DFT results

crystal; space group; case; theory; result; measured
MoSeTe; P-3m1, No. 164; 2D sheet, 4-layer-thick film; PBE+D3(BJ); conduction band minimum below the vacuum level 3.71 eV; -
hexagonal CdTe; -; (10-10) surface plane, film thickness 16.2 Å; DFT (PBEsol); computed lowest direct bandgap 1.023 eV; CdTe (P63mc): band gap 1.47 eV (film, UV-Vis absorption)
Al2NP; P3m1, No. 156; -; r2SCAN meta-GGA; volume per atom 14.9 Å³ per atom; -
wurtzite ZnSe; P63mc; (10-10) surface, 10.5 Å film; HSE06+D3(BJ); conduction band minimum below the vacuum level 3.62 eV; ZnSe (F-43m): electron affinity 4.09 eV (approximate value)